Computed values

Q: What does r²SCAN give for rhombohedral LiNbO3 (No. 161) (remark: without LO-TO splitting)?
A: The highest optical phonon frequency at Γ is 889 1/cm.
Experiment gives LiNbO3 (R-3) a highest zone-centre phonon of 738 cm⁻¹ (powder, Raman scattering).

Task: estimate the GGA-PBE result for L12 Pt3Zn (No. 221) (in the Pt3Ag lattice).
Answer: mean density of states in a window of roughly ±0.2 eV centred on E_F 0.979 states/eV per atom

Q: What does GGA-PBE give for CdHgC2S6 (R-3)?
A: The average volume per atom is 21 Å3/atom.

Q: What does PET-OMAD-S (machine-learned potential) give for HgInGaTe4 (No. 82) ((001) plane strained biaxially by +2.25%) (remark: without LO-TO splitting)?
A: The highest optical phonon frequency at Γ is 202 1/cm.

Task: estimate the GGA-PBEsol result for a two-dimensional (2D) nanosheet of TiPO3 (remark: doubtful).
Answer: magnetic moment 0.2 μ_B/atom

Task: estimate the SCAN result for ordered Sn0.5Ge0.5O (No. 26).
Answer: directionally averaged hole effective mass (harmonic mean) 0.553 m0

Q: What does GGA-PBE give for RbGa3 (I-4m2) (-1.2% biaxial strain in the (100) plane)?
A: The unit-cell parameter a is 6.425 Å, the cell length c is 15.06 Å, the ρ is 4.723 g/cm³, the mean NN distance is 2.833 Å, the shortest Ga–neighbor distance in the first coordination shell is 2.496 Å and the longest Ga bond length in the first coordination shell is 2.858 Å.
Measurements on unstrained RbGa3 (RbGa3 type, I-4m2) find a = 6.315, c = 15 Å.

Task: estimate the GW (G₀W₀@PBE) result for NaBrF (I4/mmm) (at 3 GPa).
Answer: calculated bandgap energy 3.2 eV

Q: What does GGA-PBE give for Li2NbAsO6 (R-3) (on the lattice of Li2NbSbO6)?
A: The mean NN distance is 1.954 Å and the average nearest-neighbor distance at the 6-coordinate As site is 1.905 Å.

Q: What does GGA-PBEsol give for ordered Mg0.2Cd0.8O (No. 8)?
A: The unit-cell parameter a is 11.62 Å, the b is 3.480 Å, the cell length c is 8.601 Å, the ρ is 6.070 g/cm³, the mean NN distance is 2.100 Å and the lattice angle β of the conventional cell is 119.3 deg.

Task: estimate the RPBE+U result for CdZnSSe (No. 156) (remark: without LO-TO splitting).
Answer: highest optical phonon frequency at Γ 252 1/cm

Q: What does GGA-PBEsol give for CaMgS2 (Imma)?
A: The ρ is 2.678 g/cm³, the mean NN distance is 2.673 Å, the unit-cell parameter a is 7.672 Å, the b is 10.84 Å and the cell length c is 7.665 Å.